How well do first-principles methods describe MoNCl3 (P-1)?

Volume. Measurements give 24.49 Å³/atom (diffraction). Calculations give 24.98 Å³/atom with r2SCAN+D4, 24.64 Å³/atom with rVV10, 24.48 Å³/atom with r2SCAN+rVV10 and 26.31 Å³/atom with r2SCAN.

Density. Measurements give 2.93 g/cm³ (X-ray density). Calculations give 2.88 g/cm³ with r2SCAN+D4, 2.93 g/cm³ with r2SCAN+rVV10 and 2.73 g/cm³ with r2SCAN.